At the HSE06 level, LaYTa$_{2}$O$_{8}$ (Cm) (superlattice, 2/2 stacking) shows a calculated bandgap energy of 4.93 eV. According to rev-vdW-DF2, ZrTaNbMoS$_{8}$ (Cm) (superlattice, 1/1 stacking) has a calculated bandgap energy of 0.00 eV. According to r2SCAN, Ni6SiGe (R-3m) (2 + 2 superlattice) has a calculated bandgap energy of 0.00 eV. Measurements on V3Si (Pm-3n) find a band gap of 0 eV (a metal, no gap). According to HSE06, A15 V$_{3}$Si has a calculated bandgap energy of 0.00 eV. At the GW (G0W0 from r2SCAN) level, ordered La$_{2}$Se$_{1.5}$S$_{1.5}$ (P$\bar{1}$) (superlattice, 2/2 stacking) shows a calculated bandgap energy of 1.61 eV. According to TM, ZrMnCoPb (F-43m) (remark: not the ground state; doubtful: the cells may be in different spin or electronic states, so their differences needn't come from the stated change) has a calculated bandgap energy of 0.00 eV. At the r2SCAN+SOC level, GdGa2 (P6/mmm) shows a calculated bandgap energy of 0.00 eV. In the lab, CoGe (P213) shows a band gap of 0 eV (metallic, no gap). At the HISS level, CoGe (Pnma) shows a calculated bandgap energy of 0.00 eV. In experiments on Ni (Fm-3m), the band gap is 0 eV (a metal, no gap). According to LDA (VWN), face-centered cubic Ni has a calculated bandgap energy of 0.00 eV. At the MS0 level, AuInGeSe$_{2}$S$_{2}$ (C2) (superlattice, 1/1 stacking) shows a calculated bandgap energy of 1.01 eV. At the HSE06 level, CeSnO$_{4}$ (P4/nmm) (superlattice, 2/2 stacking) shows a calculated bandgap energy of 2.28 eV. At the HISS level, LaZrScSi (Amm2) (superlattice, 1/1 stacking) shows a calculated bandgap energy of 0.00 eV. At the PBEsol0 level, antiperovskite Sr3SnO (Pm-3m) (remark: doubtful: the k-mesh, or the interpolation on it, may be too coarse) shows a calculated bandgap energy of 0.75 eV. Experiment gives ZnGeAs2 (I-42d) a band gap of 1.15 eV. At the HSE12 level, chalcopyrite ZnGeAs$_{2}$ shows a calculated bandgap energy of 1.31 eV. At the PBEsol+DMFT level, ordered TiFeNiGa$_{0.5}$Al$_{0.5}$ (P$\bar{4}$m2) shows a calculated bandgap energy of 0.00 eV. At the PBEsol level, PtMn$_{2}$Ni$_{2}$ (P4/n) (superlattice, 2/2 stacking) shows a calculated bandgap energy of 0.00 eV.